Compound	Space group	System	Functional	Remark	Result	experiment
rhombohedral SnPbI6	#146	-	PET-OMAD-S+D3(BJ) (machine-learned potential)	-	volume 36.7 Å³ per atom	-
CsMgCl3	P63/mmc	S substituting for Cl, 1 in 18	DFT (r2SCAN)	doubtful	theoretical gap between filled and empty levels 1.436 eV	-
Hf4N3	R3m	(11-20) surface, 4.8 Å film	DFT (r2SCAN)	-	work function 3.50 eV	-
lonsdaleite (C)	#194	(10-11) facet, 12.5 Å film, hydrogen-capped	PBE+D3	-	ionization energy 3.06 eV	-
rock-salt NbC	-	-	DFT-PBEsol	-	bulk modulus 322 GPa	bulk modulus 307 GPa (initial value from lattice parameter compression, shock-based marker pressure scale, high-pressure X-ray diffraction)
trigonal GeSi2	#164	neutral point defect Si_i, under -1.2% of biaxial strain in the (0001) plane ({111} on the underlying cubic axes), 54-atom cell, Ge-rich	DFT-PBEsol	-	formation energy 3.33 eV	-
orthorhombic VOCl	#59	neutral point defect Vac_Cl, under +1.5% of biaxial strain in the (001) plane, 24-atom cell	rVV10	-	mean outward shift of the defect site's first shell of neighbours 0.260 Å; largest shift of a host atom 0.274 Å	-
rhombohedral CdHg	#166	(11-20) facet, 10.6 Å film	DFT-PBE	-	density of states within about 0.2 eV of the Fermi level 0.371 states/eV per atom	-
LiPt6Pd	P4/mmm	neutral B interstitial, 32-atom cell	DFT-PBE	-	density of states within about 0.4 eV of the Fermi level 0.990 states/eV per atom	-
MgCd2ZnSe4	R3m	As substituting for Se (next to 3 Cd and 1 Mg), 25% As	DFT (LDA)	doubtful	net spin moment of the cell 0.168 μB; largest spin moment on one atom 0.080 μB	-
Cu3Ti-type SnCu3	-	-	WC	-	volume 14.0 Å³ per atom	volume 14.05 Å³/atom (diffraction)
trigonal Pt2SSe2Te	#156	-	PBE+D3(BJ)	-	elastic constant C44 48.03 GPa; Poisson's ratio (Hill average) 0.248	-
orthorhombic GeTe	#72	2D form, 1 layer	DFT (LDA)	-	ionization energy 4.91 eV	-
pyrite-type OsSe2	-	(001) facet, 8.9 Å film	DFT-PBE	doubtful: it includes the strain energy of another functional's geometry	surface energy 1.14 J/m²	-
monoclinic AlGaS3	#12	(001) facet, 13.8 Å film	DFT-PBE	-	electron affinity 5.10 eV	-
CuPt-ordered In2AsSb	#160	-	DFT-PBE	-	volume 33.0 Å³ per atom	-